DFT results

Within r2SCAN+D3(BJ), TaMoS3Se (space group P3m1, #156) ((0001) plane strained biaxially by +1%) is found to have an average volume per atom of 19.6 A^3/atom.
Within PET-OMat-S (machine-learned potential), Pd3IrPt2Ge3 (space group Pm, #6) ((010) plane strained biaxially by -1.5%) is found to have an average volume per atom of 15.5 A^3/atom.
bcc silver was studied in MACE-MPA-0 (machine-learned potential), where its average volume per atom equals 18.3 A^3/atom. As measured, Ag (Fm-3m) has a volume of 16.87 Å³/atom (diffraction).
ordered Zr0.5Ti0.5O2 (space group P2/c, #13) ((001) plane strained biaxially by -2.4%) was studied in DFT (PBEsol), where its average volume per atom equals 12.6 A^3/atom.
Within MACE-MPA-0 (machine-learned potential), SnPtS2Se2 (space group Imm2, #44) is found to have an average volume per atom of 24.1 A^3/atom.
zinc-blende cadmium sulfide ((001) plane strained biaxially by -1.5%) was studied in PET-OMat-S (machine-learned potential), where its average volume per atom equals 25.9 A^3/atom. Experiment gives unstrained CdS (F-43m) a volume of 24.81 Å³/atom (diffraction).
Within PET-OMat-S (machine-learned potential), SrCaTa2O6 (space group I-42m, #121) (under an applied pressure of 12 GPa) is found to have an average volume per atom of 12.2 A^3/atom.
Within DFT (PBE), Ta4CBr (space group P4mm, #99) is found to have an average volume per atom of 17.3 A^3/atom.
Within DFT (PBEsol), Al3B3N5As (space group Cm, #8) is found to have an average volume per atom of 10.5 A^3/atom.
RuNbP2 (space group P3m1, #156) (under an applied pressure of 6 GPa) was studied in DFT (PBEsol), where its average volume per atom equals 16.1 A^3/atom.
Within Buckingham (force field), TiO2-II (space group Pbcn) (-1.5% biaxial strain in the (001) plane) is found to have an average volume per atom of 9.8 A^3/atom. In the lab, unstrained TiO2 (P42/mnm) shows a volume of 10.39 Å³/atom (diffraction).
Within PET-OMat-S (machine-learned potential), Pb4SnSe5 (space group I4/mmm, #139) is found to have an average volume per atom of 29.6 A^3/atom.
L10 FePd (space group P4/mmm) (at 5 GPa) was studied in r2SCAN meta-GGA, where its average volume per atom equals 13.4 A^3/atom.
BaLaCu2O6 (space group P4/mmm) was studied in DFT (PBE), where its average volume per atom equals 12.1 A^3/atom.
Within SevenNet-l3i5 (machine-learned potential), GeSb2Te4 (GST124) (space group I-4m2, #119) is found to have an average volume per atom of 32.4 A^3/atom.
rutile germanium dioxide (relaxed from the Pnnm structure) was studied in SCAN, where its average volume per atom equals 9.3 A^3/atom. Measurements on it find a volume of 9.26 Å³/atom (diffraction).